SrC2O2N2 (R3c) was studied in DFT-r2SCAN, where its mean Bader basin volume (Sr) equals 17.8 Å³, its mean Bader basin volume (C) equals 4.0 Å³, its mean Bader basin volume (O) equals 15.9 Å³ and its mean Bader basin volume (N) equals 14.1 Å³. V5Cr3 (P4/mmm) was studied in DFT-r2SCAN, where its unscreened plasma energy of free electrons equals 6.28 eV, its least unscreened plasma energy over polarisations equals 5.39 eV, its lowest plasmon equals 10.67 eV, its sunlight absorbed by an opaque piece equals 39 %, its daylight through a 10 nm film equals 14 % and its width of hyperbolic range equals 0.00 eV. Within DFT-r2SCAN, K2NaScF6 (I4/m) is found to have a volume of 14.9 Å³ per atom. Measurements on K2NaScF6 (Fm-3m) find a volume of 15.20 Å³/atom (diffraction). KThPt2Sb2 (P-3m1) was studied in r2SCAN+rVV10, where its volume equals 27.4 Å³ per atom. Within DFT-r2SCAN, Na3IrO4 (Cmmm) is found to have a cohesive energy with spin-orbit coupling of 4.08 eV/atom. BaSbO2F (Cmcm) was studied in DFT-r2SCAN, where its gap slope with pressure equals -11.6 meV/GPa, its calculated gap slope with log volume equals 0.62 eV, its calculated least direct gap slope with log volume equals 0.67 eV and its hydrostatic bulk modulus equals 53.2 GPa. BaSr3Ni (I4mm) was studied in r2SCAN+rVV10, where its plasma frequency equals 1.57 eV, its rms Fermi velocity equals 2.45 ×10⁵ m/s, its resistivity times mean free path equals 55.0 ×10⁻¹⁶ Ω m², its lowest plasma frequency equals 1.48 eV, its highest plasma frequency equals 1.73 eV and its resistivity times mean free path along best axis equals 44.9 ×10⁻¹⁶ Ω m². Within r2SCAN+rVV10, Tl5PS4F2 (Amm2) is found to have an electron mass (along b) of 0.36 m_e, an electron mass (along a) of 0.41 m_e and an electron mass (along c) of 0.90 m_e. Within DFT-HSE06, C32H20Co2N2O8 (C2/m) is found to have a calculated least direct gap of 2.85 eV and a calculated band gap with spin-orbit coupling of 2.79 eV. Within r2SCAN+rVV10 shifted to the HSE06 gap, Ba5Sn2P6 (Pbam) is found to have a refractive index at 589 nm (along a) of 3.37, a refractive index at 589 nm (along b) of 3.39 and a refractive index at 589 nm (along c) of 3.68. Within DFT-r2SCAN, Pd2ZnSi (Cmcm) is found to have a shear modulus of 45.6 GPa, a Young's modulus of 124 GPa, a Poisson ratio of 0.36, a density of 8.94 g/cm³, a hydrostatic bulk modulus of 143 GPa and a universal anisotropy index of 0.89. Within r2SCAN+U+rVV10, RbZnVCl6 (C2) is found to have a net magnetic moment of 0.00 μB per atom.